Simulation summary

Pt5AgP (P4/mmm, No. 123) by r2SCAN+rVV10 -> calculated density 17.21 g/cc, cohesive energy per atom 5.50 eV atom⁻¹, DOS at E_F 0.72 per eV per atom
Ca2RuC18H18Br6 (P-3, No. 147) by HSE06 -> calculated band gap 2.16 eV
Sr2Si5N8 (Cc) by r2SCAN -> formation energy from the elements -1.38 eV atom⁻¹
Co5Si9P (I-4, No. 82), spin-orbit: if heavy by r2SCAN -> 300 K resistivity of 8-nm-wide square nanowires from r2SCAN, corrected for spin-orbit interaction where applicable 23.3 μΩ-cm
CoMn5S4 (Pmm2, No. 25) by r2SCAN -> calculated density 4.02 g/cc, decomposition energy ΔE_d (compound minus competing phases) 132 meV/atom, cohesive energy per atom 4.07 eV atom⁻¹, DOS at E_F 0.13 per eV per atom
LuBiGa2Mo2O12 (Pc, No. 7) by r2SCAN+U -> magnetic moment per atom 0.00 Bohr magnetons per atom
Y2Zr3O9 (P-1, No. 2) by r2SCAN (remark: without LO-TO splitting) -> ω_max(Γ) 776 1/cm
germanium(II) sulfide (P63mc, No. 186) by HSEsol -> optical permittivity ε_opt 5.52, lowest Γ-point optical vibrational wavenumber -10 1/cm, highest zone-centre vibrational frequency including the LO shift 405 1/cm; vs experiment: GeS (Pnma): electronic permittivity = 14.8 (along c)
(111) ScTiB4 surface (Pmmm, No. 47) by r2SCAN -> surface energy per unit area 2.86 J m⁻²
Na2MnGeF6 (R3) by r2SCAN+U -> calculated density 3.51 g/cc, decomposition energy ΔE_d (compound minus competing phases) 143 meV/atom
DyCuSi (P63/mmc, No. 194) by r2SCAN -> phonon-limited resistivity along the most conductive direction at 300 K 34.97 μΩ-cm, ratio of the largest to the smallest principal resistivity 3.23, electrical resistivity due to phonon scattering at 77 K, calculated with Ziman's formula and the r2SCAN functional 6.76 μΩ-cm, r2SCAN phonon-limited TCR at 300 K 0.370 % per K, Drude momentum relaxation time at T = 300 K calculated with r²SCAN 12.5 fs, r2SCAN plasma frequency 2.93 eV
CaNi3O7 (R-3, No. 148) by r2SCAN+U -> G-modulus 50 GPa, Young's modulus E 130 GPa
Sc2Au3Ga5 (Cmc21, No. 36) by r2SCAN -> volume per atom 17.9 A^3/atom
Li2HfNbIrPtGa2 (R3m, No. 160) by r2SCAN -> G-modulus 81 GPa, Young's modulus E 209 GPa
RhIrAs (F-43m), spin-orbit: if heavy by the bands' velocities (r2SCAN, with PBEsol's spin-orbit correction) -> ħω_p (r2SCAN, incl. any SOC correction) 6.57 eV
dicalcium stannate (Pbam, No. 55), temperature: 300 by r2SCAN+rVV10 -> lattice thermal conductivity κ_L in the c direction at 300 K from the phonon BTE with the r2SCAN functional 18.54 W/(m K)
SrCu2O3 (Cmmm) by r2SCAN+U -> K_0 108 GPa
Nb2MoSe (P4/nmm, No. 129), spin-orbit: if heavy by anisotropic Eliashberg theory in r2SCAN -> superconducting transition temperature from anisotropic Eliashberg theory in r2SCAN, including any correction for spin-orbit coupling 9.5 K
Mg10N (P-3m1) by r2SCAN -> G-modulus 28 GPa, Young's modulus E 70 GPa
TiCuSn (P63mc), start: r²SCAN by G0W0 from r2SCAN -> G0W0 quasiparticle lifetime of electrons 2 eV above the Fermi level 2.1 fs, λ_IMFP of electrons at an energy of 2 eV (G0W0) 0.6 nm, hot-hole lifetime at 2 eV (G0W0) 6.2 fs, hole λ_inel (2 eV, G₀W₀) 2.9 nm, λ_IMFP of electrons at an energy of 5 eV (G0W0) 0.7 nm
Ti2Mo2N3 (I4/mmm) by r2SCAN -> K_0 301 GPa
YAgSnSe3 (P3m1, No. 156) by r2SCAN+rVV10 -> volume per atom 25.2 A^3/atom
hexagonal neodymium trihydroxide by r2SCAN+rVV10 -> calculated density 4.92 g/cc, decomposition energy ΔE_d (compound minus competing phases) -65 meV/atom; vs experiment: density = 4.95 g/cm³
Nb3TcSi8 (P4/mmm), spin-orbit: if heavy by r2SCAN -> 300 K resistivity of 8-nm-wide square nanowires from r2SCAN, corrected for spin-orbit interaction where applicable 26.2 μΩ-cm